{"compound": "potassium manganese chloride", "space_group": "Pm-3m", "system": "biaxially strained by -3% in the (111) plane", "method": "PBEsol+U", "net magnetic moment μ [Bohr magnetons per atom]": 0.00}
{"compound": "Mo2Mn", "space_group": "I4/mmm", "method": "GGA-PBEsol", "remark": "not the ground state", "net magnetic moment μ [Bohr magnetons per atom]": 0.32}
{"compound": "ZnMnSc2", "space_group": "Cmmm", "system": "parallel spin alignment", "method": "LDA", "net magnetic moment μ [Bohr magnetons per atom]": 0.35}
{"compound": "alpha-iron", "method": "LDA", "net magnetic moment μ [Bohr magnetons per atom]": 2.01, "experimental value": "saturation moment per atom = 2.2 μB (bcc)"}
{"compound": "Co4NiPt4Cu", "space_group": "Cm", "system": "at 6 GPa", "method": "HSE12s", "net magnetic moment μ [Bohr magnetons per atom]": 1.08}
{"compound": "AgCo4Ti5", "space_group": "P4/mmm", "method": "r²SCAN", "remark": "doubtful", "net magnetic moment μ [Bohr magnetons per atom]": 0.46}
{"compound": "AuRh6Co", "space_group": "P4/mmm", "method": "HISS", "remark": "not the ground state", "net magnetic moment μ [Bohr magnetons per atom]": 0.04}
{"compound": "β-cobalt pyrophosphate", "system": "parallel spin alignment", "method": "HSE", "net magnetic moment μ [Bohr magnetons per atom]": 0.55}
{"compound": "Ni4ErMg", "space_group": "F-43m", "method": "GGA-PBEsol", "net magnetic moment μ [Bohr magnetons per atom]": 0.52}
{"compound": "Ni4Co", "space_group": "I4/m", "method": "GGA-PBEsol", "net magnetic moment μ [Bohr magnetons per atom]": 0.83}
{"compound": "cadmium manganite", "space_group": "Imma", "method": "GGA-PBEsol", "net magnetic moment μ [Bohr magnetons per atom]": 0.29}
{"compound": "Cs2LiVI6", "space_group": "P-3m1", "system": "+3% uniaxial strain along [0001], other dimensions held", "method": "MS0", "net magnetic moment μ [Bohr magnetons per atom]": 0.20}
{"compound": "Cr2Ti3C2N3", "space_group": "I4mm", "system": "at 12 GPa", "method": "r²SCAN", "net magnetic moment μ [Bohr magnetons per atom]": 0.50}
{"compound": "Fe3Si", "space_group": "Fm-3m", "method": "SCAN+rVV10", "net magnetic moment μ [Bohr magnetons per atom]": 1.57, "experimental value": "saturation moment per atom = 1.2 μB (DO3, extrapolated to 0 K)"}
{"compound": "NiPtRhFe", "space_group": "Pmmm", "method": "GGA-PBEsol", "net magnetic moment μ [Bohr magnetons per atom]": 1.19}
{"compound": "distrontium iridium tetroxide", "space_group": "P4/mmm", "method": "LDA", "net magnetic moment μ [Bohr magnetons per atom]": 0.00, "experimental value": "Sr2IrO4 (I41/acd): saturation moment per atom = 0.02 μB (weak ferromagnetic net moment from canted spins)"}
{"compound": "VBiO3", "space_group": "Pm-3m", "system": "on the lattice of AlBiO3", "method": "LDA", "net magnetic moment μ [Bohr magnetons per atom]": 0.00}
{"compound": "TiAl2MnO6", "space_group": "R3", "system": "+1% biaxial strain parallel to (0001), zero out-of-plane strain", "method": "GGA-PBEsol", "remark": "not the ground state", "net magnetic moment μ [Bohr magnetons per atom]": 0.50}
{"compound": "nickel perrhenate", "space_group": "P-3", "system": "parallel spin alignment", "method": "LDA", "net magnetic moment μ [Bohr magnetons per atom]": 0.18}
{"compound": "Rh4Fe3Si", "space_group": "I4/mmm", "method": "HISS", "net magnetic moment μ [Bohr magnetons per atom]": 0.00}
{"compound": "Co5PtPd2", "space_group": "Cmmm", "method": "GGA-PBEsol", "net magnetic moment μ [Bohr magnetons per atom]": 1.23}
{"compound": "MnFeBaP2", "space_group": "I-4m2", "method": "r²SCAN", "net magnetic moment μ [Bohr magnetons per atom]": 0.78}
{"compound": "Ni2Pt", "space_group": "P-3m1", "method": "GGA-PBEsol", "net magnetic moment μ [Bohr magnetons per atom]": 0.52}
{"compound": "MnCaSb2", "space_group": "P4/nmm", "system": "biaxially strained by -1.5% in the (001) plane", "method": "TASK", "net magnetic moment μ [Bohr magnetons per atom]": 0.00}
{"compound": "CrAsS2", "space_group": "C2/m", "method": "HSE", "net magnetic moment μ [Bohr magnetons per atom]": 0.00}
{"compound": "IrMnO4", "space_group": "P2/m", "system": "biaxially strained by -2% in the (100) plane", "method": "r²SCAN+rVV10", "remark": "doubtful", "net magnetic moment μ [Bohr magnetons per atom]": 0.34}
{"compound": "CuCo3MoTa", "space_group": "R3m", "method": "r²SCAN+rVV10", "net magnetic moment μ [Bohr magnetons per atom]": 1.09}
{"compound": "VMgO3", "space_group": "R-3", "system": "opposite spins on successive (10-10) layers", "method": "r²SCAN", "net magnetic moment μ [Bohr magnetons per atom]": 0.00}
{"compound": "ZnEu", "space_group": "Pnma", "method": "HSE12s", "net magnetic moment μ [Bohr magnetons per atom]": 3.76}
{"compound": "Y2FeO4", "space_group": "I4/mmm", "system": "at 4 GPa", "method": "GGA-PBEsol", "net magnetic moment μ [Bohr magnetons per atom]": 0.36}
{"compound": "SnFe5", "space_group": "P-3m1", "system": "biaxially strained by -3% in the (0001) plane", "method": "GGA-PBEsol", "net magnetic moment μ [Bohr magnetons per atom]": 1.81}
{"compound": "Ti2TaHfO8", "space_group": "C2/m", "system": "+4.5% biaxial strain parallel to (001), zero out-of-plane strain", "method": "r²SCAN", "net magnetic moment μ [Bohr magnetons per atom]": 0.08}